First-principles data

HSE06 predicts that AuIn<sub>2</sub>Bi (R3m) (with the lattice vectors of AgIn<sub>2</sub>Bi) has a computed bandgap energy of 0.00 eV. HSE06 predicts that Mg<sub>4</sub>La<sub>4</sub>N<sub>4</sub>SO<sub>3</sub> (Cm) (under biaxial strain of +3% in the (001) plane) has a computed bandgap energy of 1.75 eV. rVV10 predicts that USn (Pm-3m) has a computed bandgap energy of 0.00 eV. r2SCAN+D3(BJ)-ATM predicts that C7H4BrNS (P21) has a computed bandgap energy of 2.65 eV. GGA-PBEsol gives orthorhombic tridymite (silicon dioxide) (C222<sub>1</sub>) (uniaxially strained by -1% along [100]) a computed bandgap energy of 5.60 eV. Measurements on unstrained SiO2 (phase not stated) find a band gap of 9.0 eV (300 K). HSE06 gives Ca<sub>2</sub>MgPt<sub>4</sub>Ge<sub>3</sub> (P-4m2) (under biaxial strain of -2% in the (110) plane) a computed bandgap energy of 0.00 eV. GGA-PBEsol predicts that Mg3MnO4 (Cmmm) has a computed bandgap energy of 1.39 eV. HSE06 gives Cd<sub>4</sub>Zn<sub>4</sub>Se<sub>7</sub>Te (P3m1) a computed bandgap energy of 0.75 eV. SG4 predicts that delta-NbNi<sub>3</sub> has a computed bandgap energy of 0.00 eV. r2SCAN+D3(BJ) gives ZrSn<sub>2</sub>PtSe<sub>8</sub> (P2/m) (at p = 4 GPa) (remark: doubtful: the gap is so narrow that the bands may be crossed or inverted) a computed bandgap energy of 0.13 eV. GGA-PBEsol predicts that CrInTe4 (P2/m) (-4.5% uniaxial strain along [010]) has a computed bandgap energy of 0.00 eV. GGA-PBEsol gives Ca<sub>3</sub>CdZn<sub>2</sub>N<sub>2</sub>As<sub>2</sub> (Pm) (remark: doubtful: the gap is so narrow that the bands may be crossed or inverted) a computed bandgap energy of 0.06 eV. LDA predicts that NbW<sub>3</sub>S<sub>3</sub>Se<sub>5</sub> (P3m1) (under biaxial strain of +2% in the (0001) plane) has a computed bandgap energy of 0.00 eV. r2SCAN+rVV10 predicts that γ-germanium monoselenide (remark: doubtful: so small a gap may close between the k-points) has a computed bandgap energy of 0.07 eV. Measurements on GeSe (P63mc) find an optical gap of 0.5 eV (nanostructure, doped, 295 K, synchrotron FTIR absorbance). evGW@r2SCAN predicts that Mg<sub>2</sub>CdZnS<sub>4</sub> (P3m1) (under biaxial strain of +2.4% in the (0001) plane) has a computed bandgap energy of 3.72 eV. M05-2X gives Na2GaI3 (C2/c) a computed bandgap energy of 5.50 eV. HISS predicts that LaCoAs (I4<sub>1</sub>md) has a computed bandgap energy of 0.00 eV. HSE06 gives BeZn<sub>4</sub>Te<sub>5</sub> (I-4) (with the lattice vectors of BeCd<sub>4</sub>Te<sub>5</sub>) a computed bandgap energy of 1.88 eV. LAK gives RbSr<sub>2</sub>BiO<sub>5</sub> (Immm) a computed bandgap energy of 1.71 eV. DD-PBE0 gives ordered BaSe<sub>0.5</sub>Te<sub>0.5</sub> (P4/nmm) a computed bandgap energy of 2.50 eV. HSE06 gives Mg<sub>2</sub>MnPN<sub>4</sub> (Fmm2) a computed bandgap energy of 1.35 eV. r2SCAN+rVV10 predicts that Co<sub>3</sub>AgAu<sub>2</sub>Sb<sub>6</sub> (R-3) has a computed bandgap energy of 0.00 eV. LDA gives Bi<sub>2</sub>Te<sub>3</sub> (bismuth(III) telluride) (C2/m) (at p = 1.5 GPa) a computed bandgap energy of 0.00 eV. Experiment gives Bi2Te3 (R-3m) at ambient pressure a band gap of 0.13 eV (298 K). GGA-PBEsol gives SiTe<sub>2</sub> (silicon ditelluride) (I4/mcm) (at p = 3 GPa) a computed bandgap energy of 0.00 eV. GGA-PBEsol predicts that ScAl6BSb8 (P3m1) has a computed bandgap energy of 0.00 eV. HSEsol predicts that Co<sub>2</sub>Cu<sub>2</sub>NiAl<sub>5</sub> (P-1) has a computed bandgap energy of 0.00 eV. PBEsol+DMFT predicts that Na2CaMnP2O8 (No. 164) has a computed bandgap energy of 5.28 eV. M11 predicts that RbLaO<sub>2</sub> (R-3m) has a computed bandgap energy of 9.72 eV. DSH predicts that C<sub>26</sub>H<sub>26</sub>Cl<sub>2</sub>N<sub>2</sub>S<sub>3</sub> (P-1) has a computed bandgap energy of 2.09 eV. r2SCAN-L predicts that Magnéli phase V<sub>9</sub>O<sub>17</sub> (remark: doubtful: the cells may differ in a second way, such as a distortion that only some of them made, so their differences needn't come from the stated change) has a computed bandgap energy of 0.00 eV. DD-PBE0 gives SeO<sub>3</sub> (selenium(VI) oxide) (Cmcm) (at p = 1 GPa) a computed bandgap energy of 6.35 eV. BLYP predicts that IrPt<sub>2</sub>PdSi<sub>4</sub> (Pm) has a computed bandgap energy of 0.00 eV.